First-principles data

In2TeSe (space group R3m), free-standing 2D crystal, 3 layers | HSE06@PBE | calculated bandgap energy: 1.1 eV
YLuZn17 (space group R3m) | LAK | calculated bandgap energy: 0.0 eV
ScInGa2Al4O12 (space group P1) | DFT (LDA) | calculated bandgap energy: 3.2 eV
MgO (space group F-43m), (110) surface plane, 6.5 Å film | HSE06+D3(BJ) | calculated bandgap energy: 4.4 eV; vs experimental value: bulk MgO (Fm-3m): band gap 7.8 eV (direct)
rock-salt AlAs (space group Fm-3m), (001) surface, 7.9 Å film | DFT (r2SCAN) | calculated bandgap energy: 0.0 eV; vs experimental value: bulk AlAs (F-43m): band gap 2.16 eV
ZrSi2GeO8 (space group P2/m) | GW (G₀W₀@PBEsol) | calculated bandgap energy: 3.5 eV
Zn5S2Te3 (space group R3m), (11-20) surface plane, 8.2 Å film | DFT-PBEsol | calculated bandgap energy: 1.8 eV
Ga4AlP4As (space group Imm2), (100) surface, 7.8 Å film | PBE+D3(BJ) | calculated bandgap energy: 1.2 eV
4H-SiC (space group P6_3mc), (10-10) surface plane, 10.7 Å film, hydrogen-capped | vdW-DF-cx | calculated bandgap energy: 2.5 eV; vs experimental value: bulk SiC (4H, P63mc): band gap 3.27 eV
AuCuAl2 (space group P2_1/m), (001) surface plane, 12.6 Å film | DFT (LDA) | calculated bandgap energy: 0.0 eV
rock-salt PbTe (space group Fm-3m) | DFT (r2SCAN) | calculated bandgap energy: 1.0 eV; vs experimental value: band gap 0.31 eV (cubic, 298 K)
SnSiGe2 (space group P3m1), (11-20) surface plane, 4.1 Å film, hydrogen-capped | WC | calculated bandgap energy: 2.6 eV